{"compound": "CuAl2-type Ta2Ni", "space_group": "I4/mcm", "method": "EAM (force field)", "remark": "without LO-TO splitting", "maximum zone-center phonon frequency (no LO-TO splitting) [1/cm]": 301}
{"compound": "Ta2O5", "space_group": "Pmmn", "system": "+1.5% uniaxial strain along [010]", "method": "DFT-PBEsol", "remark": "without LO-TO splitting", "maximum zone-center phonon frequency (no LO-TO splitting) [1/cm]": 967}
{"compound": "Hg5S3Te2", "space_group": "I-4m2", "system": "with the lattice vectors of Cd5S3Te2", "method": "DFT-r2SCAN", "remark": "without LO-TO splitting", "maximum zone-center phonon frequency (no LO-TO splitting) [1/cm]": 251}
{"compound": "Mg3Zr2", "space_group": "R-3m", "system": "+1% (0001) biaxial strain", "method": "DFT-PBEsol", "remark": "without LO-TO splitting", "maximum zone-center phonon frequency (no LO-TO splitting) [1/cm]": 246}
{"compound": "CaRu2P2", "space_group": "I4/mmm", "method": "DFT-r2SCAN", "remark": "without LO-TO splitting", "maximum zone-center phonon frequency (no LO-TO splitting) [1/cm]": 381}
{"compound": "GaAl2Sb3", "space_group": "Immm", "method": "DFT (LDA)", "remark": "without LO-TO splitting", "maximum zone-center phonon frequency (no LO-TO splitting) [1/cm]": 235}
{"compound": "KRbMg3GeP4", "space_group": "P2", "method": "DFT-PBEsol", "remark": "without LO-TO splitting", "maximum zone-center phonon frequency (no LO-TO splitting) [1/cm]": 374}
{"compound": "Cu3AsS4", "space_group": "P-43m", "method": "DFT (LDA)", "remark": "without LO-TO splitting", "maximum zone-center phonon frequency (no LO-TO splitting) [1/cm]": 344}
{"compound": "1T-PdSe2", "system": "pressure: 10 GPa", "method": "HSE12s", "remark": "without LO-TO splitting", "maximum zone-center phonon frequency (no LO-TO splitting) [1/cm]": 262, "experiment": "PdSe2 (orthorhombic puckered pentagonal layered, Pbca) at ambient pressure: highest zone-centre phonon = 271.5 cm⁻¹ (300 K, Raman)"}
{"compound": "Pt2AuAl", "space_group": "P4/mmm", "system": "on the lattice of Pt2CuAl", "method": "DFT-HSE06", "remark": "without LO-TO splitting", "maximum zone-center phonon frequency (no LO-TO splitting) [1/cm]": 257}
{"compound": "CaAlSi", "space_group": "P4/nmm", "method": "N12", "remark": "without LO-TO splitting", "maximum zone-center phonon frequency (no LO-TO splitting) [1/cm]": 361}
{"compound": "V3PtN", "space_group": "Pm-3m", "method": "PET-OMAD-S (machine-learned potential)", "remark": "without LO-TO splitting", "maximum zone-center phonon frequency (no LO-TO splitting) [1/cm]": 715}
{"compound": "AgCuCdSnS4", "space_group": "I-4", "method": "DFT-PBEsol", "remark": "without LO-TO splitting", "maximum zone-center phonon frequency (no LO-TO splitting) [1/cm]": 330}
{"compound": "KRbI2O6", "space_group": "Pm", "method": "HSE12s", "remark": "without LO-TO splitting", "maximum zone-center phonon frequency (no LO-TO splitting) [1/cm]": 860}
{"compound": "PdAu2Zn2", "space_group": "R-3m", "system": "-1.5% (0001) biaxial strain", "method": "MACE-MPA-0 (machine-learned potential)", "remark": "without LO-TO splitting", "maximum zone-center phonon frequency (no LO-TO splitting) [1/cm]": 168}
{"compound": "ReB2-type RuB2", "space_group": "P63/mmc", "system": "+1% uniaxial deformation along [0001]", "method": "DFT-PBEsol", "remark": "without LO-TO splitting", "maximum zone-center phonon frequency (no LO-TO splitting) [1/cm]": 688}